First-principles data

HBO2 (space group Pna21) by r2SCAN => mean atomic volume 7 Å³/atom [expt.: HBO2 (P21/c): volume = 8.87 Å³/atom (diffraction)]
K2CoO2 (space group I4/mmm) by r²SCAN+rVV10 => mean atomic volume 19 Å³/atom
PbBi2Se4 (space group #166) by HSE06+D3 => mean atomic volume 27 Å³/atom
LaYMgO4 (space group #129) by r2SCAN => mean atomic volume 13 Å³/atom
BaYAgSe3 (space group Cmcm) by HSEsol => mean atomic volume 26 Å³/atom [expt.: volume = 26.36 Å³/atom (diffraction)]
SrCaCu2O4 (space group #123) by r²SCAN+rVV10 => mean atomic volume 12 Å³/atom
Sc6CoSb2 (space group #189) by PBE => mean atomic volume 22 Å³/atom
Re2Ir3Cu (space group #38) by r2SCAN => mean atomic volume 14 Å³/atom
La2MnGeO6 (space group #225) by r²SCAN+U => mean atomic volume 12 Å³/atom
Lu2O2(CN2) (space group P-3m1) by PBE => mean atomic volume 13 Å³/atom
Li2CuF6 (space group P42/mnm) by r2SCAN => mean atomic volume 10 Å³/atom
Ra5Ni5F29 (space group #1) by r²SCAN+U => mean atomic volume 14 Å³/atom
Y2BrCl5 (space group Amm2) by r²SCAN+rVV10 => mean atomic volume 31 Å³/atom
Fe9NbO16 (space group #4) by r²SCAN+U => mean atomic volume 12 Å³/atom
LiMn2Te2I (space group #36) by r2SCAN => mean atomic volume 32 Å³/atom
Na2ZnCo2O5 (space group #11) by r2SCAN => mean atomic volume 9 Å³/atom
Ca3AsBr3 (space group #221) by r2SCAN => mean atomic volume 30 Å³/atom
RbBaNiO3 (space group #11) by HSE06 => mean atomic volume 19 Å³/atom
YMnGa (space group #129) by r2SCAN => mean atomic volume 21 Å³/atom
La2FeAlO6 (space group #14) by r²SCAN+U => mean atomic volume 12 Å³/atom
MgFeMoO4 (space group #74) by r²SCAN+U => mean atomic volume 11 Å³/atom
Rb2BaW2O8 (space group #166) by r2SCAN => mean atomic volume 18 Å³/atom
RbBiF6 (space group #225) by r2SCAN => mean atomic volume 28 Å³/atom [expt.: RbBiF6 (R-3): volume = 16.93 Å³/atom (diffraction)]
Li4BO2I3 (space group #5) by PBE => mean atomic volume 25 Å³/atom
Ca2FeO4 (space group #62) by r²SCAN+U => mean atomic volume 14 Å³/atom
VMnSb (space group #129) by r2SCAN => mean atomic volume 18 Å³/atom
Ba2B5O9Cl (space group #9) by r2SCAN => mean atomic volume 13 Å³/atom [expt.: Ba2B5O9Cl (Pnn2): volume = 13.24 Å³/atom (293 K, diffraction)]
In2AlP3 (space group #119) by HSE06 => mean atomic volume 24 Å³/atom
LiCu3O3 (space group P4/mmm) by r2SCAN => mean atomic volume 10 Å³/atom
Sr2CaMoO6 (space group P21/c) by r2SCAN => mean atomic volume 14 Å³/atom [expt.: volume = 13.79 Å³/atom (diffraction)]
Rb2CuF4 (space group #14) by r²SCAN+rVV10 => mean atomic volume 18 Å³/atom
Bi2TeS2 (space group #71) by r²SCAN+D4 => mean atomic volume 32 Å³/atom